DFT results

formula, space group, system, functional, remark, result, expt.
(110)-oriented Bi1 In2 O5 surface, #15, 10.0 Å thin film, BEEF-vdW, "doubtful: the cells may differ in a second way, such as a distortion that only some of them made, so their differences needn't come from the stated change", E_vac − E_CBM 5.7 eV, -
Bi1 Ga4 N4 Ti7, #8, small pair separation, PBEsol, -, density of states within about 0.4 eV of the Fermi energy 0.462 states/eV per atom; E_int of the pair (< 0 for attraction) -2.439 eV, -
TlSe-type InGaTe2, I4/mcm, -, LDA, doubtful: it includes the strain energy of another functional's geometry, formation energy from the elements -0.3 eV/atom, -
(110)-oriented Al5 Ni4 Rh1 surface, #123, 6.1 Å thin film, HSE06, -, computed band gap 0.0 eV, -
Ge1 Mn3, #194, -, PBEsol, -, density of states within about 0.4 eV of the Fermi energy 1.227 states/eV per atom; DOS spin polarization near EF 40.04 %; highest spin moment of any atom 1.460 Bohr magnetons, "ordered moment = 2.5 μB (for Mn, roughly, at 100 K, by neutron diffraction, on a powder)"
(11-20)-oriented Mg1 Ni4 P2 surface, #166, 5.6 Å thin film, r2SCAN+rVV10, -, computed band gap 0.0 eV, -
Bi1 Sb3 Se1 Te5, -, "neutral point defect Bi_{Te} (site 3 of 5) in a sheet, 20-atom host supercell", LDA, doubtful, E_vac − EF 5.1 eV, -
Ca3 S8 Sc3 Zn1, #166, "neutral point defect S_{i}, 60-atom host supercell", HSE06, -, density of states within about 0.4 eV of the Fermi energy 0.224 states/eV per atom, -
Bi1 Br3, #14, "atomically thin sheet, 1L nanosheet", PBE0@PBE, -, E_vac − E_VBM 8.1 eV, -
Bi1 Ti6 Zn1, #200, "neutral point defect Zn_{Bi}, supercell size: 32 atoms, reference: pure elements", r2SCAN+SOC, -, defect formation energy -0.2 eV, -
(101)-oriented Cr4 Ga1 surface, #87, 7.9 Å thin film, LDA, -, density of states within about 0.2 eV of the Fermi energy 0.769 states/eV per atom, -
ordered WS1.5Te0.5, -, "point defect Se_{S} (site 2 of 3) in a sheet, 4.17% Se doping", PBEsol, doubtful, E_vac − E_CBM 4.2 eV, -
Ag6InAl, R-3, "(11-20) surface, 11.5 Å film", HSEsol, -, density of states within about 0.2 eV of the Fermi energy 0.230 states/eV per atom, -
SrWO4, C2/c, "Fe substituting for W, 1 in 4", GW (G0W0@r2SCAN), -, computed width of the largest electronic gap close to EF 4.059 eV; computed E_LUMO − E_HOMO 4.059 eV, -
Mn1 S4 Ti1, #10, "atomically thin sheet, 1L nanosheet", rVV10, -, E_vac − EF 5.9 eV, -
Cl5 Cs2 Tl3, #12, -, PBEsol, -, computed min. direct gap 2.869 eV, -
Pd4Ge, Cmmm, -, PBEsol, -, average volume per atom 15 A^3/atom, -
Ir1 O6 Sr4, #167, "point defect Te_{Ir}, substitution level 1/4", r2SCAN+rVV10, -, total magnetic moment per cell 1 Bohr magnetons; highest spin moment of any atom 0.306 Bohr magnetons, -
Ba3 Mg1 Sb6 Zn5, #157, -, PET-OMat-S (machine-learned potential), -, average volume per atom 30 A^3/atom, -
CoPt4, R-3m, "(10-11) surface, 9.4 Å film", PET-OMat-S (machine-learned potential), -, surface energy σ 2.2 J m⁻², -
Cu2 Ga1 Pt5, #55, -, r2SCAN+SOC, doubtful: it includes the strain energy of another functional's geometry, formation energy from the elements -0.3 eV/atom, -
β-ZrSi, #63, "point defect In_{Si}, substitution level 1/12", SevenNet-l3i5 (machine-learned potential), -, substitution energy 1.6 eV, -
Al4 Ni1 Pt3 Sr2, #115, "neutral point defect V_{Al} (site 1 of 3), supercell size: 30 atoms, reference: pure elements", PBEsol, -, defect formation energy 2.2 eV, -
(100)-oriented Al2 Pt5 Y1 surface, #139, 10.2 Å thin film, HSE06, -, density of states within about 0.2 eV of the Fermi energy 0.315 states/eV per atom, -